rhombohedral copper chromium sulfide CuCrS2 (R-3m), -1% uniaxial strain along [0001]
functional: DFT (PBEsol)
hole mass (harmonic mean over directions): 0.504 m_e
largest spin moment on one atom: 2.816 μB
energy relative to the unstrained cell: 1.287 meV/atom
uniaxial stress, positive in tension: -2.302 GPa
measured: unstrained CuCrS2 (R3m): ordered moment = 2.37 μB (for Cr, by neutron diffraction)

tetragonal lithium lanthanum vanadium oxide LiLaV2O7 (I-4m2)
functional: DFT (PBEsol)
volume: 12 Å³/atom

hexagonal strontium neodymium vanadium oxide Sr3NdV2O9 (P6_3/mmc)
functional: PBE+U
volume: 15 Å³/atom

monoclinic SnGe3Te4 (Cm), -1.2% biaxial strain in the (001) plane
functional: DFT (PBEsol)
remark: doubtful: the gap is so narrow that the bands may be inverted
mean electron effective mass: 0.11 m_e

zircon ThGeO4
functional: DFT (PBEsol)
lowest optical phonon at the zone centre (negative if imaginary): 101.0 cm⁻¹
mean electronic relative permittivity: 4.043
long-wavelength refractive index (mean over directions): 2.011
birefringence (extraordinary less ordinary index): 0.083
measured: refractive index = 1.954 (at 589 nm, along c, polarizing microscope)

Mg3SSeTe (P3m1)
functional: HSE03
calculated band gap: 2.1 eV

monoclinic molybdenum rhenium selenide MoReSe4 (P2_1/m)
functional: PBE+D3(BJ)
volume: 20 Å³/atom

NbHf2MoC4 (Cmm2)
functional: DFT (PBE)
formation energy: -0.1 eV/atom

nickel oxide NiO, 2D form, -2% biaxial strain in its plane
functional: rigid-ion Morse (force field)
lowest optical phonon at the zone centre (negative if imaginary): 501.6 cm⁻¹

hexagonal TiSiC2 (P6_3mc)
functional: PET-OMat-S (machine-learned potential)
bulk modulus: 179 GPa

monoclinic Ge2SiC (Cm)
functional: r2SCAN meta-GGA
density of states within about 0.2 eV of the Fermi level: 0.137 states/eV per atom

tetragonal LuSi2TaO8 (I-4m2), on the lattice of LaSi2TaO8
functional: DFT (PBEsol)
remark: without LO-TO splitting
highest zone-center phonon frequency: 957 cm-1

hexagonal Al2NP (P-6m2)
functional: DFT-LDA
mean electron effective mass: 0.15 m_e

trigonal SnSi2Ge3 (P3m1), +1% biaxial strain in the (0001) plane
functional: DFT (PBEsol)
volume: 24 Å³/atom

GeSi3C3Sn (P3m1), +1.5% biaxial strain in the (10-10) plane, other dimensions held
functional: DFT (PBEsol)
density of states within about 0.2 eV of the Fermi level: 0.154 states/eV per atom
energy relative to the unstrained cell: 6.694 meV/atom
mean in-plane stress, positive in tension: 5.139 GPa

trigonal In2PAs (P3m1), -1.5% uniaxial strain along [0001]
functional: PW91
calculated band gap: 0.2 eV